Formula, Space group, System, Theory, Remark, Result, expt.
PbZrO3, Amm2, -3% biaxial strain in the (001) plane, PET-OMat-S (machine-learned potential), -, E(ε) − E(0) 21.50 meV atom⁻¹; mean in-plane stress (negative in compression) -7.870 GPa, -
LiAuF6, R-3, +0.8% biaxial strain in the (0001) plane, DFT-PBEsol, -, a 5.111 angstrom; lattice parameter c 13.57 angstrom; density 5.157 g/cm3; average nearest-neighbor distance ⟨dNN⟩ 1.928 angstrom; min. F–1NN distance 1.911 angstrom; maximum first-shell bond length around fluorine 2.046 angstrom, "unstrained LiAuF6 (R-3): a = 4.995, c = 13.704 Å"
GeBi₂P₂I₂, R-3m, -, rev-vdW-DF2, -, E_f -0.22 eV atom⁻¹, -
Ga4Te3Se, P-6m2, -, PBE+D3(BJ), -, cell volume per atom 28.6 Å^3/atom, -
ReSnS₂Se₂, P3m1, -, DFT (LDA), -, net magnetic moment μ 0.13 μB/atom, -
WMoO6, Pmm2, -, PET-OMat-S (machine-learned potential), without LO-TO splitting, top zone-centre optical mode 918 1/cm, -
Ga₂In₂P₃As, Pmm2, -, DFT-PBEsol, -, E_f -0.27 eV atom⁻¹, -
CuIn, Pm-3m, -, revTPSS, doubtful: it includes the strain energy of another functional's geometry, energy relative to the Imma phase 7.84 meV atom⁻¹, -